Compound; Symmetry; Case; Theory; Result; measured
wurtzite GaN; P63mc; +1.5% biaxial strain in the (0001) plane; DFT-LDA; volume 11.5 Å³ per atom; unstrained GaN (P63mc): volume 11.52 Å³/atom (diffraction)
RbO; #189; -; HSE06@PBE; calculated smallest direct gap 3.878 eV; -
IrPtGeSi; #31; -; DFT (PBEsol); volume 15.1 Å³ per atom; -
B2NAs; #6; -; r²SCAN+D4; calculated band gap 0.00 eV; -
NiCo3Fe4; #139; +1.2% isotropic strain within the (100) plane; DFT (PBE); volume 11.7 Å³ per atom; -
YLaO3; #156; -3.6% isotropic strain within the (0001) plane; rev-vdW-DF2; "energy relative to the unstrained cell 34.02 meV/atom; mean in-plane stress, positive in tension -10.43 GPa"; -
GaVMg2O5; #9; -; r2SCAN meta-GGA; largest spin moment on one atom 1.850 μB; -
AlInCu2O4; #164; -; WC; volume 11.9 Å³ per atom; -
ReMoS3Te; #156; -; r²SCAN+rVV10; calculated band gap 0.00 eV; -
Ge2MoCrTe6; -; sheet, +2% uniaxial strain in its plane, at right angles to a shortest lattice vector; DFT (PBE); electron affinity 4.79 eV; -
ReSeTe; -; sheet, on the lattice of WSeTe; DFT (PBEsol); density of states within about 0.2 eV of the Fermi level 0.347 states/eV per atom; -
Ta3Si; P42/n; -; r2SCAN meta-GGA; volume 16.8 Å³ per atom; -